DFT results

copper iron selenide (CuFeSe2) in P-42m, biaxially strained by -3% in the (001) plane; PBEsol; lattice constant a: 5.186 Å; lattice constant c: 5.482 Å; density: 6.247 g/cm³; mean distance to the nearest neighbour: 2.354 Å; shortest distance from Cu to its first shell of neighbours: 2.388 Å; longest distance from Cu to its first shell of neighbours: 2.741 Å; vs lab value: unstrained CuFeSe2 (eskebornite, Pm-3m): density 5.35 g/cm³ (directly measured)
Sr4RhMnO8 in P4/mmm; PBE+U; lattice constant a: 3.899 Å; lattice constant c: 12.66 Å
CFTSe (Cu2FeSnSe4) in I-42m, biaxially strained by +0.5% in the (001) plane; PBEsol; lattice constant a: 5.693 Å; lattice constant c: 11.00 Å; density: 5.752 g/cm³; mean distance to the nearest neighbour: 2.403 Å; shortest distance from Se to its first shell of neighbours: 2.362 Å; longest distance from Se to its first shell of neighbours: 2.644 Å; vs lab value: unstrained Cu2FeSnSe4 (tetragonal, I-42m): a = 5.704 Å, density 5.63 g/cm³ (X-ray density)
Ba3Ti2SnO9 in Cmmm; PBE; lattice constant a: 5.751 Å; lattice constant b: 17.25 Å; lattice constant c: 4.083 Å; density: 6.317 g/cm³; mean distance to the nearest neighbour: 2.167 Å
ordered GaTe0.5Se0.5 in P3m1, biaxially strained by +1.6% in the (0001) plane; PBE+D3(BJ); lattice constant a: 4.001 Å; lattice constant c: 15.95 Å; density: 5.195 g/cm³; mean distance to the nearest neighbour: 2.527 Å; shortest distance from Se to its first shell of neighbours: 2.546 Å; longest distance from Se to its first shell of neighbours: 2.547 Å
rutile MnF2 in P42/mnm; PBEsol (remark: not the ground state); lattice constant a: 4.892 Å; lattice constant c: 3.317 Å; density: 3.889 g/cm³; mean distance to the nearest neighbour: 2.112 Å; shortest distance from F to its first shell of neighbours: 2.112 Å; longest distance from F to its first shell of neighbours: 2.136 Å; vs lab value: a = 4.87, c = 3.28 Å (rutile), density 3.891 g/cm³ (298 K)
spinel MnRh2O4; PBE; lattice constant a: 8.658 Å; density: 6.647 g/cm³; mean distance to the nearest neighbour: 2.052 Å; shortest distance from O to its first shell of neighbours: 2.044 Å; longest distance from O to its first shell of neighbours: 2.071 Å; vs lab value: a = 8.613 Å (powder, diffraction)
rock salt zinc oxide; PBEsol; lattice constant a: 4.274 Å; density: 6.923 g/cm³; mean distance to the nearest neighbour: 2.137 Å; shortest distance from O to its first shell of neighbours: 2.137 Å; longest distance from O to its first shell of neighbours: 2.137 Å; vs lab value: a = 4.275 Å (rocksalt, high-pressure phase, zero-pressure cell, X-ray diffraction), density 6.91 g/cm³ (rock salt)
HgZn2O3 in R3, +2.4% biaxial strain in the (0001) plane; PBEsol; lattice constant a: 5.918 Å; lattice constant c: 16.35 Å; density: 7.621 g/cm³; mean distance to the nearest neighbour: 2.021 Å; shortest distance from Hg to its first shell of neighbours: 2.215 Å; longest distance from Hg to its first shell of neighbours: 2.299 Å
YBCO (YBa2Cu3O7), -3% biaxial strain in the (010) plane; PBEsol; lattice constant a: 3.674 Å; lattice constant b: 3.969 Å; lattice constant c: 11.16 Å; density: 6.802 g/cm³; mean distance to the nearest neighbour: 2.054 Å; shortest distance from Y to its first shell of neighbours: 2.324 Å; vs lab value: YBa2Cu3O7 (Pmmm): a = 3.813, b = 3.881, c = 11.633 Å (diffraction, on the paper's own axes); unstrained YBa2Cu3O7 (Pmmm): density 6.3 g/cm³ (oxygen content 7-x)
Nd3NiGa10 in Pmmm; PBE; lattice constant a: 4.259 Å; lattice constant b: 4.288 Å; lattice constant c: 15.37 Å
cubic silicon nitride, pressurized to 6 GPa; PBEsol; lattice constant a: 7.698 Å; density: 4.085 g/cm³; mean distance to the nearest neighbour: 1.795 Å; vs lab value: Si3N4 (γ (cubic spinel), Fd-3m) at ambient pressure: density 4.012 g/cm³ (polycrystal); Si3N4 (γ, Fd-3m) at ambient pressure: a = 7.8 Å (powder, X-ray diffraction)
Sb3AsSe3 in R3m; PBE+D3(BJ); lattice constant a: 10.29 Å; lattice constant c: 6.548 Å; density: 5.614 g/cm³; mean distance to the nearest neighbour: 2.487 Å; shortest distance from Se to its first shell of neighbours: 2.408 Å; longest distance from Se to its first shell of neighbours: 2.592 Å
FePd3Ni3Al in P-4m2; PBEsol; lattice constant a: 3.686 Å; lattice constant c: 7.388 Å; density: 9.564 g/cm³; mean distance to the nearest neighbour: 2.576 Å
Li2NiZrO4 in C2/m, -1.6% uniaxial strain along [010]; PBE; lattice constant a: 10.07 Å; lattice constant b: 3.089 Å; lattice constant c: 5.200 Å; density: 4.739 g/cm³; mean distance to the nearest neighbour: 2.063 Å; shortest distance from Ni to its first shell of neighbours: 2.120 Å
HfSiC2 in P63mc; PBEsol; lattice constant a: 3.280 Å; lattice constant c: 11.11 Å; density: 7.396 g/cm³; mean distance to the nearest neighbour: 1.963 Å